Computed values

Calculations on neutral antisite In on the Sc sublattice in Sc-Pt-In compound Sc2Pt2In (space group P4/mbm) (30-atom cell) with r²SCAN yield a mean outward shift of the defect site's first shell of neighbours of 0.018 Å and a largest shift of a host atom of 0.131 Å.
Calculations on the (010) facet of hafnium titanium nickel silicide HfTiNiSi3 (space group Amm2) (3.7 Å film) with PBEsol+SOC yield a work function of 4.27 eV.
With GAM, we obtain for the Mo-Co-Ir compound Mo6CoIr (space group Pm-3) (remark: doubtful: it includes the strain energy of another functional's geometry) an energy of mixing from Mo3Ir and Mo3Co in the Pm-3n structure of -0.021 meV/atom.
With MS-B86bl, we obtain for substitutional Ge on the Ta site in wolframite indium tantalate (1 in 4) a net spin moment of the cell of 1 μB and a largest spin moment on one atom of 0.313 μB.
Calculations on a neutral C interstitial in Mn-Fe-Ga compound Mn2Fe3Ga3 (space group Pmmm) (32-atom cell) with r²SCAN yield a density of states within about 0.4 eV of the Fermi level of 0.551 states/eV per atom, a spin polarisation near the Fermi level of -24.97 % and a largest spin moment on one atom of 3.247 μB.
With r²SCAN, we obtain for substitutional F on the O site (next to 2 Ge) in YAlGeO5 (space group Pbam) (1 in 20) a substitution energy of 1.74 eV.
Calculations on a neutral missing S atom (site 4 of 6) in lead cadmium sulfide PbCd5S6 (space group Pm) (24-atom cell, from the pure elements) with LDA (remark: doubtful: it includes the strain energy of another functional's geometry) yield a defect formation energy of 3.22 eV.
Calculations on a neutral missing Bi atom (site 1 of 2) in nickel bismuth selenide Ni3Bi2Se2 (space group C2/m) (28-atom cell) with HSE06 yield a density of states within about 0.4 eV of the Fermi level of 0.217 states/eV per atom.
With r²SCAN, we obtain for the (100) facet of Ti-V compound TiV5 (space group Cmmm) (8.6 Å film) a work function of 4.82 eV.
With MACE-MPA-0 (machine-learned potential), we obtain for the (10-11) facet of Pd-Ni compound Pd2Ni3 (space group R-3m) (9.0 Å film) a surface energy of 1.88 J/m2.
Calculations on the (10-11) facet of Fe-Ir compound Fe2Ir3 (space group R-3m) (6.9 Å film) with r²SCAN yield a density of states within about 0.2 eV of the Fermi level of 0.948 states/eV per atom, a spin polarisation near the Fermi level of -18.24 % and a largest spin moment on one atom of 3.294 μB.
Calculations on the (110) facet of Au-Ag compound Au8Ag (space group I4/mmm) (12.2 Å film) with LDA yield a calculated band gap of 0.00 eV.
With MACE-MPA-0 (machine-learned potential), we obtain for the Co-Cu-Sn compound CoCuSn3 (space group P63mc) an energy of formation of -0.03 eV/atom.
With HSE06, we obtain for a H-phase Ti2AlN(10-10) slab (10.3 Å film) (remark: doubtful: it includes the strain energy of another functional's geometry) a surface energy of 2.86 J/m2.
With HSE06, we obtain for the (110) facet of Hf-Zr-Co compound Hf4ZrCo5 (space group P4/mmm) (4.4 Å film) (remark: doubtful) a net moment of 0.13 μB/atom.
Calculations on a nanosheet of Pt3S2Te3Se with PET-MAD-S 1.6 (machine-learned potential) yield an energy of formation of -0.40 eV/atom.
Calculations on the Ba-Rh compound Ba2Rh (space group P-3m1) with BEEF-vdW (remark: doubtful: it includes the strain energy of another functional's geometry) yield an energy of formation of -0.22 eV/atom.
With r²SCAN, we obtain for In3Ga3PSb5 (space group Pmm2) a density of states within about 0.4 eV of the Fermi level of 0.039 states/eV per atom.
Calculations on a Hf2AsP(11-20) slab (space group P63/mmc) (5.5 Å film) with GGA-PBEsol yield a mean distance to the nearest neighbour of 2.493 Å, a distance between the film's outermost nuclei of 3.965 Å and a shortest distance between two atoms of 2.413 Å.
Calculations on a K2HgGeSe4(100) slab (space group I-42m) (7.9 Å film) with HSE06 yield an electron affinity of 3.14 eV.
With HSEsol, we obtain for substitutional Ca on the Mg site in magnesium vanadium oxide Mg2VO4 (space group Fd-3m) (1 in 8) a density of states within about 0.4 eV of the Fermi level of 0.000 states/eV per atom, a net spin moment of the cell of 4 μB and a largest spin moment on one atom of 0.798 μB.
With AM05, we obtain for substitutional Nb on the Pt site (site 1 of 2) in a sheet of hafnium titanium platinum selenide HfTiPt2Se8 (1 in 4) a calculated gap between filled and empty levels of 0.016 eV.
Calculations on Hf4FeGa (space group P4/mcc) with GGA-PBEsol yield a volume of 18.5 Å³/atom.
Calculations on the (11-20) facet of francium lutetium sulfide FrLuS2 (space group P63/mmc) (4.0 Å film) with PET-MAD-S 1.6 (machine-learned potential) yield a surface energy of 0.29 J/m2.
With GGA-PBEsol, we obtain for the La-Rh-Bi compound La2RhBi4 (space group P-4m2) a density of states within about 0.4 eV of the Fermi level of 0.729 states/eV per atom.
With HSE06, we obtain for the (0001) surface of Au3Al2 (space group R-3m) (10.3 Å film) a density of states within about 0.2 eV of the Fermi level of 0.303 states/eV per atom.
With vdW-DF2, we obtain for substitutional Si on the S site in 2H-tantalum(IV) sulfide (1 in 16) a density of states within about 0.4 eV of the Fermi level of 0.658 states/eV per atom.
Calculations on Sr2VInAl2S8 (space group P-42m) with r²SCAN yield a bulk modulus of 37 GPa.
With HSE06, we obtain for the (110) facet of Ti-Al compound Ti2Al3 (space group P4/m) (4.4 Å film) a density of states within about 0.2 eV of the Fermi level of 0.542 states/eV per atom.
In experiments on LaCoPO (P4/nmm), the ordered moment is 0.295 μB (powder, for Co, dc magnetisation in the ferromagnetic phase). Calculations on lanthanum cobalt oxyphosphide (space group P4/nmm) with r²SCAN yield a density of states within about 0.2 eV of the Fermi level of 0.238 states/eV per atom, a spin polarisation near the Fermi level of 32.26 % and a largest spin moment on one atom of 0.618 μB.
Calculations on substitutional Hg on the Ga site in indium gallium phosphide In3GaP4 (space group Pm) (1 in 4) with r²SCAN yield a lattice constant a of 6.768 Å, a lattice constant b of 4.104 Å, a lattice constant c of 7.083 Å, a mean distance from the doped site to its 4 nearest neighbours of 2.561 Å and a change in volume per atom of 1.162 %.
Calculations on rocksalt indium(III) arsenide with rSCAN yield a density of states within about 0.4 eV of the Fermi level of 0.463 states/eV per atom.